Relaxed structures from a DFT study of GaP (F-43m) with Se on 1.56% of the P sites (3.9×10²⁰ cm⁻³); periodic array of neutral dopants, at the undoped r2SCAN lattice

They can include metastable forms, forms that only their symmetry keeps from distorting, and reference structures, such as a clean host or a free molecule. Many lattices were held, and may come from another functional.

A doped cell (64 Ga, 63 P and 1 Se atoms), relaxed in r2SCAN on the undoped crystal's lattice:
128
Lattice="0 10.904 10.904 10.904 0 10.904 10.904 10.904 0" pbc="T T T"
P 1.377 1.377 1.374
P 4.089 4.089 1.367
P 6.801 6.801 1.374
Se 9.541 9.541 1.363
P 4.091 1.365 4.091
P 1.365 4.091 4.091
P 6.813 4.087 4.091
P 4.087 6.813 4.091
P 9.53 6.801 4.103
P 6.801 9.53 4.103
P 12.281 9.552 4.103
P 9.552 12.281 4.103
Ga 2.726 2.726 5.452
Ga 5.452 5.452 5.452
Ga 8.179 8.179 5.467
Ga 10.903 10.903 5.467
P 6.813 1.365 6.813
P 4.089 4.089 6.815
P 9.537 4.089 6.815
P 1.365 6.813 6.813
P 6.813 6.813 6.817
P 12.266 6.816 6.817
P 4.089 9.537 6.815
P 9.541 9.541 6.822
P 14.993 9.545 6.815
P 6.816 12.266 6.817
P 12.269 12.269 6.817
P 9.545 14.993 6.815
Ga 5.452 2.726 8.178
Ga 2.726 5.452 8.178
Ga 8.179 5.454 8.18
Ga 13.63 5.452 8.178
Ga 5.454 8.179 8.18
Ga 10.906 8.176 8.183
Ga 8.176 10.906 8.183
Ga 13.628 10.903 8.18
Ga 5.452 13.63 8.178
Ga 10.903 13.628 8.18
P 9.53 1.377 9.527
P 6.813 4.091 9.539
P 12.266 4.091 9.542
P 4.091 6.813 9.539
P 9.54 6.816 9.542
P 14.991 6.816 9.542
P 1.377 9.53 9.527
P 6.816 9.54 9.542
P 12.266 9.542 9.542
P 17.705 9.552 9.527
P 4.091 12.266 9.542
P 9.542 12.266 9.542
P 14.991 12.269 9.539
P 6.816 14.991 9.542
P 12.269 14.991 9.539
P 9.552 17.705 9.527
Ga 8.179 2.741 10.905
Ga 5.454 5.454 10.905
Ga 10.906 5.457 10.902
Ga 2.741 8.179 10.905
Ga 8.178 8.178 10.904
Ga 13.625 8.176 10.902
Ga 5.457 10.906 10.902
Ga 10.903 10.903 10.904
Ga 16.341 10.903 10.905
Ga 8.176 13.625 10.902
Ga 13.628 13.628 10.905
Ga 10.903 16.341 10.905
P 9.541 4.096 12.267
P 6.816 6.816 12.266
P 12.266 6.816 12.268
P 4.096 9.541 12.267
P 9.541 9.541 12.267
P 14.986 9.541 12.267
P 6.816 12.266 12.268
P 12.266 12.266 12.266
P 17.705 12.281 12.256
P 9.541 14.986 12.267
P 14.993 14.993 12.263
P 12.281 17.705 12.256
Ga 10.903 2.741 13.629
Ga 8.176 5.457 13.632
Ga 13.628 5.454 13.629
Ga 5.457 8.176 13.632
Ga 10.903 8.178 13.629
Ga 16.341 8.179 13.629
Ga 2.741 10.903 13.629
Ga 8.178 10.903 13.629
Ga 13.625 10.906 13.632
Ga 5.454 13.628 13.629
Ga 10.906 13.625 13.632
Ga 16.347 13.639 13.637
Ga 8.179 16.341 13.629
Ga 13.639 16.347 13.637
Ga 18.986 11 13.726
Ga 11 18.986 13.726
P 9.542 6.816 14.992
P 6.816 9.542 14.992
P 12.266 9.54 14.992
P 9.54 12.266 14.992
P 14.991 12.266 14.992
P 12.266 14.991 14.992
P 17.72 14.994 14.992
P 14.994 17.72 14.992
Ga 10.903 5.454 16.354
Ga 8.176 8.176 16.351
Ga 13.628 8.179 16.354
Ga 5.454 10.903 16.354
Ga 10.906 10.906 16.351
Ga 16.347 10.911 16.365
Ga 8.179 13.628 16.354
Ga 13.63 13.63 16.356
Ga 19.075 13.639 16.365
Ga 10.911 16.347 16.365
Ga 16.355 16.355 16.356
Ga 13.639 19.075 16.365
P 9.541 9.541 17.712
P 12.266 12.266 17.717
P 14.993 14.993 17.719
P 17.72 17.72 17.717
Ga 10.903 8.179 19.067
Ga 8.179 10.903 19.067
Ga 13.639 10.911 19.073
Ga 10.911 13.639 19.073
Ga 19.075 16.347 19.073
Ga 16.347 19.075 19.073
Ga 11 11 21.712
Ga 18.986 18.986 21.712
Ga 13.639 13.639 21.801
Ga 16.347 16.347 21.801
